Simulation summary

CuCoS4 (P21/c); DFT (r2SCAN); volume: 15.0 A^3/atom
trigonal PdLi2 (P-3m1); DFT (r2SCAN); volume: 13.9 A^3/atom; vs measured: PdLi2 (P6/mmm): volume = 14.09 Å³/atom (diffraction)
rhombohedral Bi2SCl (R-3m); r²SCAN+rVV10; volume: 30.5 A^3/atom
orthorhombic AuSc2 (Pnma); DFT-PBEsol; volume: 20.7 A^3/atom
trigonal HgCsBr3 (P3_121); r²SCAN+rVV10; volume: 35.9 A^3/atom; vs measured: HgCsBr3 (P32): volume = 37.04 Å³/atom (296 K, diffraction)
rhombohedral Bi2Sb2Se3 (R-3m); DFT (r2SCAN); volume: 31.2 A^3/atom
cubic PbPdPo (P2_13); r²SCAN+rVV10; volume: 26.0 A^3/atom
rhombohedral Nb2CI2 (R-3m); r²SCAN+rVV10; volume: 21.4 A^3/atom
hexagonal CuYTe2 (P6_3mc); r²SCAN+rVV10; volume: 27.8 A^3/atom
trigonal AlSiCN (P3m1); DFT (r2SCAN); volume: 10.4 A^3/atom
Zr2BS MAX phase; DFT (r2SCAN); volume: 16.5 A^3/atom
tetragonal Al4Co2Li (P4/mmm); DFT (r2SCAN); volume: 13.4 A^3/atom
C14 Al2Zr (P6_3/mmc); DFT-PBE; volume: 17.7 A^3/atom
hexagonal LaGeSi (P6_3/mmc); DFT (r2SCAN); volume: 23.1 A^3/atom
CsTl7(TeO3)4 (P1); r²SCAN+rVV10; volume: 20.7 A^3/atom
orthorhombic Na2SbH (Cmcm); DFT (r2SCAN); volume: 26.0 A^3/atom